Crystal  Space group  System  Method  Cell volume per atom [Å^3/atom]  expt.
Cu<sub>5</sub>SeS<sub>4</sub>  C2/m, #12  -  r²SCAN+rVV10  17.1  -
HfMnSiH  Pnma, #62  without spin polarization  r2SCAN meta-GGA  11.4  -
Pt<sub>2</sub>Se  Cmcm, #63  -  r²SCAN+rVV10  18.8  -
potassium tetrachloroaurate  Cmcm, #63  -  HSE06 hybrid DFT  32.9  KAuCl4 (P21/c): volume 27.61 Å³/atom (diffraction)
CaPt<sub>3</sub>P<sub>2</sub>F<sub>2</sub>  C2/m, #12  -  r2SCAN meta-GGA  15.5  -
Ge5OSe4  P21/m  -  r²SCAN+rVV10  22.2  -
nickel pyrophosphate  C2/c, #15  -  r²SCAN+U  10.9  Ni2P2O7 (P21/c): volume 10.71 Å³/atom (diffraction)
chromium diboride  R-3m, #166  -  r2SCAN meta-GGA  7.8  CrB2 (P6/mmm): volume 7.82 Å³/atom (diffraction)
Co2IrAl4  P4/mmm  -  r2SCAN meta-GGA  13.4  -
WNi3P4  P21/m  -  r²SCAN+rVV10  12.9  -
LaCu<sub>5</sub>Si  Pnma, #62  -  r2SCAN meta-GGA  14.8  -
NbMoSn<sub>2</sub>  I4/mmm, #139  -  r2SCAN meta-GGA  20.4  -